Simulation summary

r2SCAN meta-GGA gives In12Cr in Im-3, No. 204 (remark: not the ground state) a mean density of states in a window of roughly ±0.4 eV centred on E_F of 0.444 states/eV per atom, a spin polarization near E_F of -4.00 %, a polycrystalline shear modulus in the Voigt-Reuss-Hill approximation of 9.94 GPa, a Young's modulus (Voigt–Reuss–Hill average) of 27.72 GPa, an elastic tensor component C11 of 57.76 GPa and an elastic tensor component C12 of 36.67 GPa.

PET-OMat-S (machine-learned potential) predicts that MoRuIrO6 in P3m1 (-3.6% biaxial strain in the (0001) plane, other dimensions held) has a strain energy per atom of 53.22 meV/atom and a mean biaxial stress (tension positive) of -26.30 GPa.

WC predicts that Hg4SSeTe2 in P1, No. 1 (remark: doubtful: it includes the strain energy of another functional's geometry) has a ΔE relative to the I-42m configuration of -4.348 meV/atom.

DFT (PBEsol) gives NbRu3O8 in C2/m (at 10 GPa) a mean density of states in a window of roughly ±0.4 eV centred on E_F of 0.679 states/eV per atom.

DFT (PBEsol) gives CoPd2Ni9 in I4/mmm (I4/mmm order with 67% unlike pairs) a mean density of states in a window of roughly ±0.4 eV centred on E_F of 1.438 states/eV per atom, a spin polarization near E_F of -64.63 %, a largest atomic spin magnetic moment of 1.820 Bohr magnetons and a ΔE relative to the P4/mmm configuration of 9.382 meV/atom.

r2SCAN meta-GGA predicts that In3Y9O2 in P-3m1, No. 164 has a volume per atom of 24.0 A^3/atom.

GFN1-xTB (tight binding) gives Ti6O in P-31m, No. 162 (uniaxially strained by +1% along [0001]) a volume per atom of 15.9 A^3/atom. Measurements on unstrained Ti6O (P-31m) find a volume of 15.43 Å³/atom (diffraction).

PET-OMat-S+D3(BJ) (machine-learned potential) predicts that C20H18F2N2O4 in P-1, No. 2 (at 1 GPa) (remark: doubtful; without LO-TO splitting) has a highest optical phonon frequency at Γ of 3174 cm-1.

DFT (PBEsol) predicts that Mn3Si in Pm-3n has a compression modulus of 271 GPa.

SevenNet-l3i5 (machine-learned potential) gives Sc4FeCo3 in P4/mmm a compression modulus of 116 GPa.

DFT-LDA gives PbBa2TeO6 in C2/m, No. 12 (remark: doubtful: it includes the strain energy of another functional's geometry) a ΔH_f of -2.25 eV atom⁻¹.

vdW-DF gives CoTi in Pm-3m, No. 221 (uniaxially strained by -3.6% along [111]) a volume per atom of 13.5 A^3/atom.

r2SCAN meta-GGA predicts that URb2Br6 in Fm-3m, No. 225 (remark: doubtful) has a mean density of states in a window of roughly ±0.2 eV centred on E_F of 0.918 states/eV per atom and a spin polarization near E_F of 100 %.

DFT (PBEsol) predicts that BaSrAl4S8 in C222 (+2% biaxial strain in the (100) plane) has a volume per atom of 24.8 A^3/atom.

HSE06 hybrid DFT gives ZnSbP in P3m1 a mean density of states in a window of roughly ±0.2 eV centred on E_F of 0.274 states/eV per atom and an average electron speed at the Fermi level of 10.07 10⁵ m/s.

MGGAC gives AuInS2 in P42/m (+0.5% biaxial strain in the (001) plane) a calculated E_g of 3.39 eV.